r2SCAN gives ZrRhGe (space group Pnma) a ΔE_f of -1.00 eV atom⁻¹.
r²SCAN+rVV10 predicts that orthorhombic Nb3Cl7 (space group No. 64) has a ΔE_f of -1.60 eV atom⁻¹.
r2SCAN gives orthorhombic Pd2MgAs (space group No. 62) a ΔE_f of -0.58 eV atom⁻¹.
r2SCAN gives rhombohedral MgCaSe2 (space group No. 166) a ΔE_f of -1.87 eV atom⁻¹.
r2SCAN gives NiZn2 (space group C2/m) a ΔE_f of -0.17 eV atom⁻¹.
r2SCAN predicts that tetragonal Y4SbTe4 (space group No. 87) has a ΔE_f of -1.55 eV atom⁻¹.
Experiment gives V2AlC (P63/mmc) a formation enthalpy of -188 kJ/mol, or -0.488 eV per atom (give or take 0.037, at 298 K, from a reaction's equilibrium temperature). r2SCAN predicts that V2AlC MAX phase (space group P63/mmc) has a ΔE_f of -0.59 eV atom⁻¹.
PBEsol predicts that L10 IrNb has a ΔE_f of -0.53 eV atom⁻¹.